Calculated properties

r2SCAN predicts that the Rh₇Mg(110) surface (Fm3̄m) has a surface energy of 2.39 J/m².
When Si3N4 (P63/m) is measured, the formation enthalpy is -828 kJ/mol (powder, 298.15 K, fluorine combustion calorimetry). HSE06 predicts that beta-trisilicon tetranitride has an energy of formation of -1.19 eV per atom.
r2SCAN gives V6RuGa (P4/mmm) a calculated band gap of 0.00 eV.
r2SCAN predicts that SnGa₄O₈ (C2/m) has a volume of 11.6 Å³ per atom.
r2SCAN+rVV10 predicts that In₂CaSe₄ (R3̄m) has a calculated band gap of 0.39 eV.
r2SCAN predicts that Mn₁₁Ge₈ (Pnma) has an energy of the cheapest swap of two unlike atoms of 1.41 eV.
r2SCAN gives Rh₅TiSc₂B₂ (P4/mbm) a net moment of 0.00 μB per atom.
RPBE against the same mixture relaxed again predicts that BiAuCa (F4̄3m) (compare: mixture) has an energy in RPBE above the mixture of its competing phases of -73 meV per atom.
HSE06 gives B₂O₃ (diboron trioxide) (R3̄c) a calculated least direct gap of 8.40 eV.
a learned potential gives SbTeSe₄ (P2/m) a height above the crystal of the lowest other structure that a search finds, as a learned potential, and not DFT, relaxes both of -12 meV per atom.
r2SCAN+rVV10 gives In7TiAs8S32 (I-4) a bulk modulus of 23 GPa.
r2SCAN predicts that GaZn₂Mn (P4/mmm) has an energy of formation of -0.13 eV per atom.
r2SCAN+rVV10 gives Sc3Tc (P63/mmc) a volume of 19.8 Å³ per atom.
r2SCAN+rVV10 predicts that CdIn2SnAs4 (I-42m) has a bulk modulus of 59 GPa.
HSEsol predicts that In₂GeS (I4̄2d) has a calculated least direct gap of 0.67 eV, a calculated band gap with spin-orbit coupling of 0.65 eV, a density of 5.15 g/cm³ and an energy above competing phases of 45 meV/atom.
r2SCAN gives the Mg₅Sr(202̄1) surface (P6/mmm) a work function of 3.34 eV.